Simulation summary

[DFT (LDA)] monoclinic Y4HfTi2SnO14 (space group C2/m): hole effective mass (harmonic mean over directions) = 1.107 m_0
[DFT (PBEsol)] LaCeB4C4 (space group P4/m) (remark: doubtful: it includes the strain energy of another functional's geometry): alloy formation enthalpy from the P4/mbm parent compounds CeB2C2 and LaB2C2 = 13.52 meV per atom
[DFT (LDA)] tetragonal MnNiAl2 (space group P4/mmm): a-axis lattice constant = 2.768 Å, lattice constant c = 6.142 Å, crystallographic density D_x = 5.913 g/cm³, avg. NN distance r_NN = 2.470 Å, separation of the closest pair of atoms = 2.451 Å
[r²SCAN+D3(BJ)] rock salt SrSe (space group Fm-3m): average volume per atom = 30.4 Å^3/atom [experiment: volume = 30.23 Å³/atom (diffraction)]
[PET-OMat-S (machine-learned potential)] trigonal Ga3AsSb2 (space group P3m1), Va_{As}×, 24-atom cell, chemical potentials of the pure elements: formation energy = 2.44 eV
[PET-OMat-S (machine-learned potential)] B2 FeRh (space group Pm-3m), (110) surface, 10.5 Å film: γ_surf = 1.92 J m-2
[r²SCAN+rVV10] Pt2Pd2GeSi (space group Pmmm), neutral Pt vacancy, 24-atom cell: D(E) averaged from about 0.4 eV below to about 0.4 eV above E_F = 0.326 states/eV per atom
[PET-OMat-S (machine-learned potential)] monoclinic CaV2O6 (space group C2/m): average volume per atom = 15.9 Å^3/atom
[DFT (PBE)] WC-type MoC, (11-20) facet, thickness t = 7.2 Å: D(E) averaged from about 0.2 eV below to about 0.2 eV above E_F = 0.447 states/eV per atom
[DFT (r2SCAN)] trigonal MgZnCd4O6 (space group P3m1): effective mass of electrons = 0.13 m_0
[PW91] TiSiC2 (space group P63mc), (11-20) surface, 6.4 Å film: EA = 3.35 eV
[PET-OMat-S (machine-learned potential)] monoclinic MnFe2Ni3 (space group P2/m) (remark: without LO-TO splitting): top zone-centre optical mode = 277 cm-1
[PW91] orthorhombic Ta2S5 (space group Pmmn), (010) facet, thickness t = 21.9 Å (remark: doubtful: it includes the strain energy of another functional's geometry): γ_surf = 0.48 J m-2
[PBEsol+D3(BJ)] monoclinic ordered BaI0.25Cl1.75 (space group Pm), H_{i}×, 24-atom cell, chemical potentials of the pure elements (remark: doubtful: it includes the strain energy of another functional's geometry): formation energy = 2.06 eV
[DFT (PBE)] ScInN2 (space group R-3m), neutral N vacancy (next to 6 Sc), 32-atom cell, from the pure elements: formation energy = 3.91 eV
[DFT (LDA)] TaWMo (space group Fmm2), (010) surface, 11.5 Å film: D(E) averaged from about 0.2 eV below to about 0.2 eV above E_F = 0.719 states/eV per atom